DFT results

PBEsol predicts that La2Si2O7 in P21/m, No. 11 ((001) in-plane biaxial strain of +1.5%) has a hole mass (harmonic mean over directions) of 1.959 m_e, an energy relative to the unstrained cell of 3.629 meV/atom and a mean in-plane stress, positive in tension of 2.637 GPa.
r²SCAN+D3(BJ) predicts that 1T-TiSe2 in P-3m1 (at 6 GPa) has a volume of 19.4 Å³/atom. Experimentally, TiSe2 (P-3m1) at ambient pressure has a volume of 21.60 Å³/atom (diffraction).
PBEsol gives L12 TiPd3 (with the lattice vectors of TiZn3) a mean distance to the nearest neighbour of 2.729 Å and a mean distance from the Pd site to its 12 nearest neighbours of 2.729 Å.
r²SCAN+rVV10 predicts that WC-type TaN has a volume of 10.8 Å³/atom. Measurements on TaN (P-6m2) find a volume of 10.78 Å³/atom (diffraction).
LDA gives Cs5RbI6 in P-3m1 a calculated smallest direct gap of 3.637 eV.
PBEsol predicts that ceria (CeO2) in Fm-3m, No. 225 ((111) in-plane biaxial strain of +1%) has a volume of 13.2 Å³/atom. Experimentally, unstrained CeO2 (Fm-3m) has a volume of 13.18 Å³/atom (298 K, diffraction).
HSE06 predicts that SiGe in R3m has a calculated smallest direct gap of 1.418 eV.
HSE06@PBE gives Ge2Bi2SeTe4 in Cm, No. 8 ((001) in-plane biaxial strain of +1%) a calculated smallest direct gap of 0.559 eV.
PET-OMAD-S (machine-learned potential) predicts that CdZn4S4Te in R3m, No. 160 ((0001) in-plane biaxial strain of -2%) has an energy relative to the unstrained cell of 6.616 meV/atom and a mean in-plane stress, positive in tension of -2.505 GPa.
PBE gives GeZnO2 in Pmn21 a density of 5.149 g/cm³, a mean distance to the nearest neighbour of 1.922 Å, a lattice constant a of 3.236 Å, a lattice constant b of 7.586 Å, a lattice constant c of 4.467 Å and a mean distance from the Ge site to its 4 nearest neighbours of 2.167 Å.
MACE-MPA-0 (machine-learned potential) gives BiRuO3 in R3c, No. 161 a lowest optical phonon at the zone centre (negative if imaginary) of 89.62 cm⁻¹.
r2SCAN gives KBaZrNbO6 in F-43m (on the lattice of KBaTiNbO6) an electron effective mass of 0.48 m_e.